Calculated properties

When WRu [P4/mmm] is calculated with PBE, the mass density is 15.78 g/cm3, the average nearest-neighbour interatomic distance is 2.757 angstrom, the lattice constant a is 2.791 angstrom, the c-axis length is 3.851 angstrom and the mean bond length between the W site and its 14 nearest neighbours is 2.923 angstrom. When Cs2Tl2Br3Cl3 [Fmm2] (-1.6% uniaxial strain along [010]) is calculated with MACE-MPA-0 (machine-learned potential), the average volume per atom is 39.1 Å³/atom. In the lab, AlAs (F-43m) shows a volume of 22.67 Å³/atom (diffraction). We ran PET-OMat-S (machine-learned potential) on SC16 aluminium arsenide and found that its average volume per atom is 21.6 Å³/atom. We ran PBE on Cd2MgWO6 [I4/m] (on the lattice of Sr2MgWO6) (remark: without LO-TO splitting) and found that its highest phonon wavenumber at q = 0 (without LO–TO splitting) is 758 cm⁻¹. When Mg3P2 (Ia-3) is measured, the formation enthalpy is -464.42 kJ/mol (298 K). We ran PBEsol on trimagnesium diphosphide (Mg3P2) [Pn-3m] and found that its formation energy per atom is -0.48 eV per atom. We ran PBE on Cr9FeB6 [I4/m] and found that its average volume per atom is 9.1 Å³/atom. We ran PET-OMAD-S (machine-learned potential) on PtZnSeTe [P4/mmm] (remark: without LO-TO splitting) and found that its highest phonon wavenumber at q = 0 (without LO–TO splitting) is 189 cm⁻¹. We ran r²SCAN on α-sodium aluminum dioxide [R-3m] (uniaxially strained by +1% along [1-100]) and found that its average electron effective mass is 0.41 m0.